Calculated properties

Formula, Space group, System, experimental value, Method, Remark, Atomic volume [Å3/atom]
AlB2-type molybdenum diboride, -, (11-20)-plane biaxial strain: -1.5%, unstrained MoB2 (P6/mmm): volume 8.27 Å³/atom (diffraction), optB88-vdW, -, 8.7
InMn3Pd4, I4/mmm, -, -, PBEsol, not the ground state, 15.0
GaHgSe2, I4/mcm, external pressure of 8 GPa, -, r2SCAN, -, 21.0
AgAlSiTe4, I-4, -, -, HSE06, -, 31.0
ZnHfO3, R-3, -, -, PET-OMat-S (machine-learned potential), -, 11.9
cesium tetrabromomanganate, I4/mmm, -, Cs2MnBr4 (Pnma): volume 38.27 Å³/atom (diffraction), MACE-MPA-0 (machine-learned potential), not the ground state, 39.6
CrN4RuTi2, P3m1, -, -, r2SCAN, -, 9.3
ordered SnSe0.8Te0.2, I4/mmm, -, -, PBEsol, -, 27.3